Mo₂WN₆ (C222, orthorhombic) by DFT (r2SCAN) -> mean distance from Mo to its 4 nearest neighbours 1.836 Å
Cu2CdSiSe4 (Pmn21), +2% uniaxial strain along [010] by DFT (PBEsol) -> calculated smallest direct gap 0.356 eV
In2Sc2Zr (I4/mmm) by DFT (PBEsol) -> density of states within about 0.2 eV of the Fermi level 1.053 states/eV per atom, Drude plasma energy (mean over directions) 3.947 eV, Drude plasma energy (in the basal plane) 4.563 eV, Drude plasma energy (along c) 2.259 eV, resistivity times mean free path, ρλ (mean over directions) 12.27 10⁻¹⁶ Ω m², resistivity times mean free path, ρλ (in the basal plane) 9.463 10⁻¹⁶ Ω m²
ZrTi₂Ni₃Si₃ (P3m1, trigonal), -1.5% biaxial strain in the (0001) plane by DFT (PBEsol) (remark: without LO-TO splitting) -> highest zone-center phonon frequency 358 cm⁻¹
Sn₂ZrS₄Se₂ (P3m1, trigonal) by r2SCAN+D3(BJ) (remark: without LO-TO splitting) -> highest zone-center phonon frequency 349 cm⁻¹
MnCo₂S₄ (P1̄, triclinic) by hybrid DFT (HSE06) (remark: not the ground state) -> largest spin moment on one atom 1.934 μB
marcasite FeTe₂, at 1.5 GPa by DFT (PBEsol) -> volume 20.1 Å³ per atom [experimental value: FeTe2 (Pnnm) at ambient pressure: volume 21.44 Å³/atom (diffraction)]
TaAgGe₂ (P4/nmm, tetragonal) by WC -> formation energy -0.09 eV per atom
Mn2CuGe (P4/mmm) by DFT-LDA -> calculated band gap 0.00 eV
Mo₆RuCo (Pm3̄, cubic) by PET-OMat-S (machine-learned potential) (remark: without LO-TO splitting) -> highest zone-center phonon frequency 275 cm⁻¹
In₂GeSTe₂ (P3m1, trigonal) by DFT (PBEsol) (remark: without LO-TO splitting) -> highest zone-center phonon frequency 174 cm⁻¹
Al₆TeO₁₂ (R3̄, rhombohedral) by DFT (PBEsol) -> elastic constant C13 157.3 GPa, elastic constant C33 335.9 GPa, elastic constant C44 145.4 GPa, Poisson's ratio (Hill average) 0.277, longitudinal speed of sound in a polycrystal 9.030 km/s, transverse speed of sound in a polycrystal 5.014 km/s
La₂Cu₂Sn (Immm, orthorhombic) by DFT (PBEsol) -> density of states within about 0.2 eV of the Fermi level 0.769 states/eV per atom, shear modulus (Hill average) 29.38 GPa, Young's modulus (Hill average) 77.69 GPa, Drude plasma energy (mean over directions) 3.313 eV, resistivity times mean free path, ρλ (mean over directions) 17.83 10⁻¹⁶ Ω m², Poisson's ratio (Hill average) 0.322
GaAl2P3 (I-4m2), +2% biaxial strain in the (001) plane by DD-r2SCANH -> calculated band gap 2.22 eV
In₄BiSb₃ (P4̄3m, cubic) by DFT (PBEsol) -> highest zone-centre vibration of the computed cell 168.8 cm⁻¹, energy of mixing from InSb and InBi in the F-43m structure 3.769 meV/atom
ZnAlSiN₃ (P2₁, monoclinic) by DFT (r2SCAN) -> formation energy -1.18 eV per atom
TiHf2Ga (P4/mmm) by DFT (r2SCAN) -> formation energy -0.27 eV per atom
ZrRuZn₂ (P4/mmm, tetragonal), on the lattice of ZrRuAu2 by LDA+SOC -> density of states within about 0.2 eV of the Fermi level 0.710 states/eV per atom
delafossite CuFeO₂ by r2SCAN+SOC -> calculated band gap 0.25 eV [experimental value: band gap 1.5 eV (delafossite)]
ReNi2 (Cmcm) by CHGNet 0.3.0 (machine-learned potential) -> lowest optical phonon at the zone centre (negative if imaginary) 102.7 cm⁻¹
KTlPb₂Cl₆ (R3, rhombohedral), +3% biaxial strain in the (10-10) plane, other dimensions held by PET-MAD-S 1.6 (machine-learned potential) -> energy relative to the unstrained cell 7.999 meV/atom, mean in-plane stress, positive in tension 1.145 GPa
Al₄NP₂As (P4̄m2, tetragonal) by GFN1-xTB (tight binding) -> bulk modulus 73 GPa
LiAgTa₂Se₆ (R3, rhombohedral) by DFT (r2SCAN) -> calculated smallest direct gap 1.009 eV
LaMoN₃ (Pmc2₁, orthorhombic) by r2SCAN-L -> mean electron effective mass 1.05 electron masses
tetragonal YC₂ (I4/mmm, tetragonal) by SOGGA (remark: without LO-TO splitting) -> highest zone-center phonon frequency 1636 cm⁻¹
Sn₃TeSe₅ (R3, rhombohedral) by MGGAC -> calculated band gap 1.11 eV
In₃Ga₂P₄Sb (Cm, monoclinic), +2.25% shear strain between [100] and [010] by MS-B86bl -> calculated smallest direct gap 0.658 eV
CaZn₂O₃ (Immm, orthorhombic) by HLE17 -> mean electron effective mass 0.35 electron masses
Co₂C (Pnnm, orthorhombic) by DFT (r2SCAN) -> lowest optical phonon at the zone centre (negative if imaginary) 136.3 cm⁻¹
In₂Al₂N₃Sb (Pm, monoclinic) by DFT (r2SCAN) -> density of states within about 0.4 eV of the Fermi level 0.126 states/eV per atom, highest zone-centre vibration of the computed cell 708.7 cm⁻¹
Mg₃ZnO₄ (P4/mmm, tetragonal), -4.5% uniaxial strain along [100] by PET-MAD-S 1.6 (machine-learned potential) -> volume 9.1 Å³ per atom
AuBiTe₂ (R3̄m, rhombohedral) by hybrid DFT (HSE06) (remark: without LO-TO splitting) -> highest zone-center phonon frequency 121 cm⁻¹